Within DFT (PBE), a sheet of nickel oxide is found to have a density of states within about 0.4 eV of the Fermi level of 0.860 states/eV per atom, a spin polarisation near the Fermi level of -45.35 % and a largest spin moment on one atom of 0.900 μB. Within DFT (PBE), TiVO4 [Pmc2_1] (+1% biaxial strain in the (001) plane) is found to have a density of states within about 0.4 eV of the Fermi level of 0.223 states/eV per atom, a spin polarisation near the Fermi level of 75.61 %, a largest spin moment on one atom of 1.010 μB, an energy relative to the unstrained cell of 1.477 meV/atom and a mean in-plane stress, positive in tension of 1.671 GPa. Ti3WGe8 [Amm2] was studied in r2SCAN meta-GGA, where its density of states within about 0.4 eV of the Fermi level equals 0.521 states/eV per atom. Within r2SCAN meta-GGA, W2TiVO8 [Immm] (+2.4% biaxial strain in the (001) plane) (remark: not the ground state) is found to have a density of states within about 0.4 eV of the Fermi level of 0.267 states/eV per atom, a spin polarisation near the Fermi level of 55.37 % and a largest spin moment on one atom of 1.567 μB. Within RPBE, BaC8 [Fddd] is found to have a density of states within about 0.4 eV of the Fermi level of 0.192 states/eV per atom. Within r2SCAN meta-GGA, ZrTa2C3 [P2_1/m] (+1% uniaxial strain along [001], other dimensions held) is found to have a density of states within about 0.4 eV of the Fermi level of 0.276 states/eV per atom, an energy relative to the unstrained cell of 2.001 meV/atom and a uniaxial stress, positive in tension of 5.400 GPa. TaIr2WO8 [Cmm2] (on the lattice of TaNb2WO8) was studied in DFT-LDA (remark: doubtful), where its density of states within about 0.4 eV of the Fermi level equals 0.337 states/eV per atom. Zr5CrN6 [Pmmm] (on the lattice of Zr5TiN6) was studied in DFT (PBEsol), where its density of states within about 0.4 eV of the Fermi level equals 0.337 states/eV per atom, its spin polarisation near the Fermi level equals 6.22 % and its largest spin moment on one atom equals 2.288 μB. rock-salt ZrN [Fm-3m] was studied in DFT (PBEsol), where its density of states within about 0.4 eV of the Fermi level equals 0.315 states/eV per atom, its shear modulus (Hill average) equals 161.5 GPa, its Young's modulus (Hill average) equals 404.2 GPa, its Poisson's ratio (Hill average) equals 0.251, its longitudinal speed of sound in a polycrystal equals 8.100 km/s and its transverse speed of sound in a polycrystal equals 4.669 km/s. In experiments on it, the shear modulus is 159 GPa (NaCl type), the Young's modulus is 392 GPa (polycrystal, sound velocity) and the Poisson's ratio is 0.26. Within DFT-LDA, PtNi3Ge2Si2 [Pm] (+1% uniaxial strain along [010], other dimensions held) is found to have a density of states within about 0.4 eV of the Fermi level of 0.304 states/eV per atom. antimony [Pm-3m] was studied in DFT-LDA (remark: doubtful), where its density of states within about 0.4 eV of the Fermi level equals 0.552 states/eV per atom. Within PBE+D3(BJ), Ga5Al5C6As2 [P3m1] is found to have a density of states within about 0.4 eV of the Fermi level of 0.113 states/eV per atom. Within DFT-LDA, Au2V3S6Te [P-62m] (remark: doubtful: the average over energy may be far from the value at the Fermi level itself, and can even change the other way) is found to have a density of states within about 0.4 eV of the Fermi level of 0.384 states/eV per atom. Mo3ReS8 [Pm] (+0.8% biaxial strain in the (001) plane) was studied in PBE+D3(BJ), where its density of states within about 0.4 eV of the Fermi level equals 0.252 states/eV per atom, its energy relative to the unstrained cell equals 1.460 meV/atom and its mean in-plane stress, positive in tension equals 1.726 GPa. Within DFT-LDA, thiospinel CuIr2S4 (remark: doubtful) is found to have a density of states within about 0.4 eV of the Fermi level of 0.458 states/eV per atom. Within DFT (PBEsol), Ni2Mo [P63/mmc] is found to have a density of states within about 0.4 eV of the Fermi level of 1.457 states/eV per atom. Within DFT (PBE), TaNbCo4 [P-6m2] (+0.8% biaxial strain in the (0001) plane) is found to have a density of states within about 0.4 eV of the Fermi level of 1.475 states/eV per atom, a spin polarisation near the Fermi level of -9.94 %, a largest spin moment on one atom of 0.933 μB, an energy relative to the unstrained cell of 1.373 meV/atom and a mean in-plane stress, positive in tension of 3.022 GPa. GaInNSb [P3m1] (at 0.5 GPa) was studied in r2SCAN meta-GGA, where its density of states within about 0.4 eV of the Fermi level equals 0.249 states/eV per atom. Nb2CN [Pm] (-3% biaxial strain in the (100) plane) was studied in DFT (PBEsol), where its density of states within about 0.4 eV of the Fermi level equals 0.382 states/eV per atom, its energy relative to the unstrained cell equals 38.29 meV/atom and its mean in-plane stress, positive in tension equals -19.99 GPa. Within DFT (PBE), TaNb2TiCo8 [P3m1] (+1% uniaxial strain along [0001]) is found to have a density of states within about 0.4 eV of the Fermi level of 1.500 states/eV per atom, a spin polarisation near the Fermi level of -9.69 %, a largest spin moment on one atom of 0.777 μB, an energy relative to the unstrained cell of 1.219 meV/atom and a uniaxial stress, positive in tension of 2.949 GPa. Within DFT (PBEsol), HgSnMgO3 [Pmm2] (at 12 GPa) (remark: doubtful) is found to have a density of states within about 0.4 eV of the Fermi level of 0.110 states/eV per atom. Within revPBE, WS3 [P6/mmm] is found to have a density of states within about 0.4 eV of the Fermi level of 0.508 states/eV per atom. Within DFT (PBEsol), NbZrSn2O8 [P-4m2] (remark: doubtful) is found to have a density of states within about 0.4 eV of the Fermi level of 0.246 states/eV per atom. Within DFT (PBEsol), La4Pt3O10 [I4/mmm] (on the lattice of La4Ni3O10) is found to have a density of states within about 0.4 eV of the Fermi level of 0.164 states/eV per atom. Within DFT (PBE), IrPtO4 [Pmmm] (-1% biaxial strain in the (001) plane) is found to have a density of states within about 0.4 eV of the Fermi level of 0.495 states/eV per atom, an energy relative to the unstrained cell of 4.345 meV/atom and a mean in-plane stress, positive in tension of -6.165 GPa. CoNiSi4 [C2/m] (-4.5% biaxial strain in the (010) plane, other dimensions held) was studied in DFT (PBE), where its density of states within about 0.4 eV of the Fermi level equals 0.171 states/eV per atom and its mean in-plane stress, positive in tension equals -23.06 GPa. Within DFT-LDA, Mo6SnS8 [R-3] (+1.6% uniaxial strain along [0001], other dimensions held) (remark: doubtful) is found to have a density of states within about 0.4 eV of the Fermi level of 0.473 states/eV per atom. Within revPBE, spinel Mg2VO4 (no spin) (remark: doubtful: the average over energy may be far from the value at the Fermi level itself, and can even change the other way) is found to have a density of states within about 0.4 eV of the Fermi level of 0.605 states/eV per atom. ZnV2O4 [I41/amd] (+2.4% uniaxial strain along [110]) was studied in DFT (PBE), where its density of states within about 0.4 eV of the Fermi level equals 0.646 states/eV per atom, its largest spin moment on one atom equals 1.337 μB, its energy relative to the unstrained cell equals 2.560 meV/atom and its uniaxial stress, positive in tension equals 3.433 GPa. When unstrained ZnV2O4 (I41/amd) is measured, the ordered moment is 0.65 μB (for V, 1.8 K, neutron powder diffraction). Ti4SSe5Te2 [Pm] was studied in DFT (PBE), where its density of states within about 0.4 eV of the Fermi level equals 0.587 states/eV per atom. spinel copper cobalt sulfide (at 1.5 GPa) was studied in DFT (PBEsol), where its density of states within about 0.4 eV of the Fermi level equals 0.480 states/eV per atom. ZrCo6Ge3Si3 [P-6m2] (-0.8% uniaxial strain along [1-100]) was studied in DFT-LDA, where its density of states within about 0.4 eV of the Fermi level equals 0.663 states/eV per atom, its energy relative to the unstrained cell equals 0.760 meV/atom and its uniaxial stress, positive in tension equals -2.554 GPa.